{"compound": "PdPt3Te4", "space_group": "C2/m", "method": "r²SCAN", "D(E) averaged from about 0.4 eV below to about 0.4 eV above E_F [states/eV per atom]": 0.516, "shear modulus (VRH average) [GPa]": 13.63, "VRH Young's modulus [GPa]": 39.42, "highest Γ-point phonon frequency of the simulation cell [cm-1]": 159.9, "mixing enthalpy with respect to P63/mmc PdTe and P63/mmc PtTe [meV/atom]": -5.825, "Poisson's ratio ν_H in the Hill approximation": 0.446}
{"compound": "NbNi4", "space_group": "I4/m", "method": "PBEsol", "bulk modulus K [GPa]": 231}
{"compound": "VWSe2Te2", "space_group": "P3m1", "method": "rVV10", "net spin moment [Bohr magnetons per atom]": 0.15}
{"compound": "Ga2AlP2As", "space_group": "I-4m2", "system": "at 1 gigapascals", "method": "SCAN", "volume per atom [Å³/atom]": 21.0}
{"compound": "Ta2NbOs3Rh6", "space_group": "C2/m", "method": "r²SCAN", "enthalpy of formation [eV atom⁻¹]": -0.44}
{"compound": "ordered In0.5Al0.5N", "space_group": "R-3m", "system": "biaxially strained by +3.6% in the (0001) plane", "method": "LDA", "volume per atom [Å³/atom]": 10.8}
{"compound": "NbTe2", "space_group": "R3m", "method": "HSE06+D3(BJ)", "calculated band gap E_g [eV]": 0.00, "observed": "NbTe2 (C2/m): band gap 0 eV (a metal, no gap)"}
{"compound": "WSe2", "space_group": "P63mc", "method": "PET-OMat-S+D3(BJ) (machine-learned potential)", "average κ_L at 300 K [W m⁻¹ K⁻¹]": 31.30, "basal-plane (⊥ c) lattice thermal conductivity at T = 300 K [W m⁻¹ K⁻¹]": 46.37, "κ_L,c(300 K) [W m⁻¹ K⁻¹]": 1.177, "mean κ_lat of the monoisotopic crystal at T = 300 K [W m⁻¹ K⁻¹]": 33.88, "observed": "WSe2 (P63/mmc): thermal conductivity 40 W/(m K) (in the basal plane, 295 K, time-domain thermoreflectance); WSe2 (phase not stated): thermal conductivity 0.05 W/(m K) (along c, record low value, not typical of bulk crystal)"}
{"compound": "Sr2TaNbF14", "space_group": "Pm", "system": "biaxially strained by +0.75% in the (001) plane", "method": "PET-OMAD-S+D3(BJ) (machine-learned potential)", "volume per atom [Å³/atom]": 12.9}
{"compound": "YMgGa", "space_group": "P63mc", "system": "at 4 gigapascals", "method": "PBEsol", "volume per atom [Å³/atom]": 20.7, "observed": "YMgGa (P-62m) at ambient pressure: volume 22.47 Å³/atom (293 K, diffraction)"}
{"compound": "Ta2Si", "space_group": "P63/mmc", "method": "HSE06", "remark": "doubtful: it includes the strain energy of another functional's geometry", "enthalpy of formation [eV atom⁻¹]": -0.26, "observed": "Ta2Si (tetragonal, I4/mcm): formation enthalpy -125.6 kJ/mol"}
{"compound": "Rb4K4Se3S", "space_group": "Pm", "method": "r²SCAN+D3(BJ)-ATM", "electron effective mass m* [m₀]": 0.29}
{"compound": "Cs2PbZn2O4", "space_group": "C2/m", "method": "BLYP", "directionally averaged hole effective mass (harmonic mean) [m₀]": 2.345}
{"compound": "Mg4NbSO4", "space_group": "I4/m", "method": "PBEsol", "C33 [GPa]": 312.2, "C44 [GPa]": 65.91, "highest Γ-point phonon frequency of the simulation cell [cm-1]": 577.2, "mixing enthalpy with respect to I4/m Mg4NbO5 and I4/m Mg4NbS5 [meV/atom]": 104.4, "Poisson's ratio ν_H in the Hill approximation": 0.273, "longitudinal sound velocity v_l (polycrystalline) [km s⁻¹]": 7.466}
{"compound": "NbMo4Pt2Rh", "space_group": "P-4m2", "method": "r²SCAN", "D(E) averaged from about 0.2 eV below to about 0.2 eV above E_F [states/eV per atom]": 0.604}
{"compound": "ScNi4Cd", "space_group": "F-43m", "method": "HISS", "calculated band gap E_g [eV]": 0.00}
{"compound": "Tl2MgF4", "space_group": "I4/mmm", "method": "r²SCAN", "D_calc [g/cc]": 7.402, "⟨d_NN⟩ [Å]": 2.228, "unit-cell edge length a [Å]": 4.000, "lattice constant c [Å]": 14.27, "mean bond length between the Mg site and its 6 nearest neighbours [Å]": 1.992, "observed": "a = 4.007, c = 14.22 Å (K2NiF4 type)"}
{"compound": "ZnPbSn2P3Sb", "space_group": "P1", "system": "-1% biaxial strain in the (100) plane", "method": "r²SCAN", "calculated E_g^dir [eV]": 0.784}
{"compound": "CaCrF6", "space_group": "R-3", "method": "PBEsol+SOC", "net spin moment [Bohr magnetons per atom]": 0.25}
{"compound": "IrSF", "space_group": "P3m1", "system": "at 6 gigapascals", "method": "HSE06+D3", "min. optical phonon freq. at Γ (imag. as negative) [cm-1]": 283.9}
{"compound": "NiGa2Se4", "space_group": "P-42m", "method": "PET-OMat-S (machine-learned potential)", "bulk modulus K [GPa]": 39}
{"compound": "TiAu3", "space_group": "P4/mmm", "method": "r²SCAN", "volume per atom [Å³/atom]": 17.2}
{"compound": "Ga2AlBAs4", "space_group": "P3m1", "method": "r²SCAN", "remark": "without LO-TO splitting", "highest Γ-point phonon frequency [cm-1]": 614}
{"compound": "ordered TiZn0.75Hg0.25", "space_group": "I4/mmm", "method": "MACE-MPA-0 (machine-learned potential)", "volume per atom [Å³/atom]": 16.4}
{"compound": "α-TeO2", "space_group": "P41212", "system": "-2% biaxial strain in the (110) plane", "method": "r²SCAN", "min. optical phonon freq. at Γ (imag. as negative) [cm-1]": 60.87, "mean clamped-ion dielectric constant": 5.210, "zero-frequency electronic refractive index (directional average)": 2.283, "observed": "unstrained TeO2 (P41212): refractive index 2.26 (at 633 nm); unstrained TeO2 (alpha, tetragonal paratellurite, P41212): electronic permittivity 5.38 (single crystal, along c, 300 K, FT-IR reflectance)"}
{"compound": "ordered Si0.5Ge0.1Sn0.4", "space_group": "I-4m2", "method": "PET-OMat-S (machine-learned potential)", "shear modulus (VRH average) [GPa]": 37.11, "VRH Young's modulus [GPa]": 90.89, "C11 [GPa]": 110.0, "C12 [GPa]": 18.42, "C13 [GPa]": 37.15, "C33 [GPa]": 89.89}
{"compound": "AuBiOTe", "space_group": "Cmme", "method": "PET-MAD-S 1.6 (machine-learned potential)", "min. optical phonon freq. at Γ (imag. as negative) [cm-1]": 15.33}
{"compound": "CsClF2", "space_group": "C2/m", "method": "PBEsol", "remark": "doubtful", "directionally averaged hole effective mass (harmonic mean) [m₀]": 5.421}
{"compound": "TaSiP", "space_group": "P4/nmm", "method": "PET-MAD-S 1.6 (machine-learned potential)", "min. optical phonon freq. at Γ (imag. as negative) [cm-1]": 106.2}
{"compound": "Ta2TiMo9", "space_group": "Immm", "method": "PBEsol", "bulk modulus K [GPa]": 255}
{"compound": "Rb2LiRhBr6", "space_group": "P-3m1", "system": "uniaxially strained by +2% along [11-20]", "method": "SevenNet-0+D3(BJ) (machine-learned potential)", "energy difference ΔE with respect to the unstrained lattice [meV/atom]": 0.603, "applied uniaxial stress (σ > 0 for tension) [GPa]": 0.326}
{"compound": "KPtO6I", "space_group": "P312", "system": "-0.75% biaxial strain in the (11-20) plane", "method": "PBEsol", "ε(0)": 7.2}